With hybrid DFT (HSE06), we obtain for BaCrSe3 (space group Pm-3m) (remark: not the ground state) a net magnetic moment of 0.58 μB per atom.
With DFT (PBEsol), we obtain for HfTaMn2 (space group Cmmm) a net magnetic moment of 0.10 μB per atom.
Calculations on Na2ScTiS4 (space group P2/m) with PBEsol+U+SOC yield a net magnetic moment of 0.12 μB per atom.
With hybrid DFT (HSE06), we obtain for Ba2LaCoO6 (space group Fm-3m) (+2% equibiaxial strain in (001)) a net magnetic moment of 0.20 μB per atom.
With DFT (PBEsol), we obtain for MnPt9Au2 (space group P4/mmm) ((100) in-plane biaxial strain of +1.5%, no out-of-plane cell relaxation) a net magnetic moment of 0.38 μB per atom.
With DFT (PBEsol), we obtain for Fe3Ni2 (space group P4/mmm) (uniaxial strain ∥ [100]: +0.8%) a net magnetic moment of 1.70 μB per atom. Measurements on unstrained Fe0.6Ni0.4 (alloy, Fm-3m) find a saturation moment per atom of 1.8 μB (experimental value quoted from Swartzendruber et al.).
Calculations on ReCo2Si (space group Fm-3m) with DFT (r2SCAN) yield a net magnetic moment of 1.19 μB per atom.
With HSE03, we obtain for O3-LiCrO2 (uniaxial strain ∥ [0001]: +0.8%) (remark: not the ground state) a net magnetic moment of 0.75 μB per atom.
Calculations on Mg3MnO4 (space group Pmmm) (-0.8% equibiaxial strain in (010)) with DFT (PBEsol) yield a net magnetic moment of 0.00 μB per atom.
With hybrid DFT (HSE06), we obtain for LaRuCrSi2 (space group I-4m2) a net magnetic moment of 0.50 μB per atom.
Calculations on SrCu3Ge4O12 (space group Im-3) (+1% biaxial strain in the (001) plane) with DFT (PBEsol) yield a net magnetic moment of 0.15 μB per atom.
Calculations on CoRh (space group Pnma) with r2SCAN+SOC yield a net magnetic moment of 1.46 μB per atom.